{"compound": "BaB₂GeO₆", "space_group": "R3̄", "system": "ε_[0001] = +0.75%, uniaxial", "method": "DD-RSH-CAM", "computed band gap [eV]": 8.48}
{"compound": "Mo₂PtS₃Se₃", "space_group": "P3m1", "method": "rVV10", "computed band gap [eV]": 0.00}
{"compound": "Cu2InGaTe4", "space_group": "I-42m", "method": "HSE06", "computed band gap [eV]": 0.82, "observed": "Cu2InGaTe4 (alloy, I-42d): band gap 1.27 eV (film, optical absorption)"}
{"compound": "NiCu2In", "space_group": "P4/mmm", "method": "TM", "computed band gap [eV]": 0.00}
{"compound": "Na2Ca2SbBi", "space_group": "P4mm", "method": "HISS+SOC", "computed band gap [eV]": 1.21}
{"compound": "CsHS (cesium hydrosulfide)", "space_group": "I4/m", "method": "r2SCAN-L", "computed band gap [eV]": 3.65}
{"compound": "Pt₂Ti₂S₃Se₅", "space_group": "Pm", "system": "ε_[001] = +0.75%, uniaxial", "method": "optB86b-vdW", "computed band gap [eV]": 0.00}
{"compound": "KHBrI", "space_group": "Pm", "method": "rSCAN", "computed band gap [eV]": 4.37}
{"compound": "AsCl₂Br", "space_group": "P1", "method": "GW (G₀W₀@r2SCAN)", "computed band gap [eV]": 4.12}
{"compound": "PbCaSr₂Te₄", "space_group": "P2/m", "method": "HSE06", "computed band gap [eV]": 2.77}
{"compound": "Al₃PSb₂", "space_group": "P3m1", "method": "PBEsol", "remark": "doubtful: the gap is so narrow that the bands may be crossed or inverted", "computed band gap [eV]": 0.03}
{"compound": "PbMgS2", "space_group": "C2/m", "method": "HSE06", "computed band gap [eV]": 1.33}
{"compound": "AlNbO₄ (aluminum niobate)", "space_group": "I4₁md", "system": "shear strain of +0.75% between the [001] and [100] directions", "method": "HSE12s", "computed band gap [eV]": 4.06}
{"compound": "Mo2Si", "space_group": "P-31m", "method": "PBEsol", "computed band gap [eV]": 0.00}
{"compound": "Pd₂WTi₃", "space_group": "Cmmm", "system": "at a pressure of 4.5 GPa", "method": "WC", "computed band gap [eV]": 0.00}
{"compound": "CaLi₂SiSe₄", "space_group": "I4̄", "method": "r2SCAN50", "computed band gap [eV]": 6.08}